r²SCAN+U+rVV10 predicts that I12 V2 W1 (C2/m) has a volume of 35.5 Å³/atom.
r2SCAN meta-GGA predicts that N3 Ni1 Sr1 (C2/m) has a volume of 16.9 Å³/atom.
r²SCAN+rVV10 gives YAgPuS4 (Imma) a volume of 25.0 Å³/atom.
r2SCAN meta-GGA gives NbPdB (Cmcm) a volume of 12.5 Å³/atom.
r2SCAN meta-GGA gives Ni7 Sr2 (R-3m) a volume of 15.0 Å³/atom.
r²SCAN+rVV10 gives K1 Np1 Te2 (R-3m) a volume of 36.8 Å³/atom.
r2SCAN meta-GGA gives Ag1 Ca2 Mg1 N1 (P4/mmm) a volume of 20.4 Å³/atom.
r2SCAN meta-GGA predicts that Ac2 O4 Pt1 (Cmce) has a volume of 16.5 Å³/atom.
r2SCAN meta-GGA gives Ga1 Ge5 Mn6 Y1 (P-6m2) a volume of 15.3 Å³/atom.
r²SCAN+rVV10 gives Br2 La2 P1 (P-3m1) a volume of 31.4 Å³/atom.
r²SCAN+U gives KMnGa2(PO4)3·2H2O (C2/c) a volume of 11.6 Å³/atom. In the lab, it shows a volume of 11.63 Å³/atom (298 K, diffraction).
r2SCAN meta-GGA gives AgZn6Ga (Amm2) a volume of 15.0 Å³/atom.
r2SCAN meta-GGA predicts that B1 Co3 (Cmcm) has a volume of 9.2 Å³/atom. When B1 Co3 (Pnma) is measured, the volume is 9.54 Å³/atom (diffraction).
r²SCAN+rVV10 predicts that K8O3Br2 (C2/m) has a volume of 31.1 Å³/atom.
r²SCAN+U predicts that Cr1 Hf1 Na1 O4 (Imma) has a volume of 12.3 Å³/atom.
r2SCAN meta-GGA predicts that Ac1 Ba2 O5 Tl1 (Cmc21) has a volume of 19.7 Å³/atom.
r²SCAN+rVV10 predicts that Rb2NaLuBr6 (Fm-3m) has a volume of 33.6 Å³/atom.
r²SCAN+U gives monoclinic double perovskite Sr2MnTeO6 a volume of 13.0 Å³/atom.
r²SCAN+rVV10 gives Au2 Cs2 Pa1 Te4 (C2/m) a volume of 36.9 Å³/atom.
r²SCAN+rVV10 gives Br5 K2 Pd1 (I4mm) a volume of 32.2 Å³/atom.
r2SCAN meta-GGA predicts that Bi1 Ga1 Hf2 Pt2 (I-42d) has a volume of 21.0 Å³/atom.
r2SCAN meta-GGA gives Au1 Mn3 N1 (Pm-3m) a volume of 13.0 Å³/atom.
r²SCAN+rVV10 gives As1 P1 S4 (P-1) a volume of 24.3 Å³/atom.
r2SCAN meta-GGA predicts that Al1 O6 Rb1 Ti2 (C2/c) has a volume of 15.4 Å³/atom.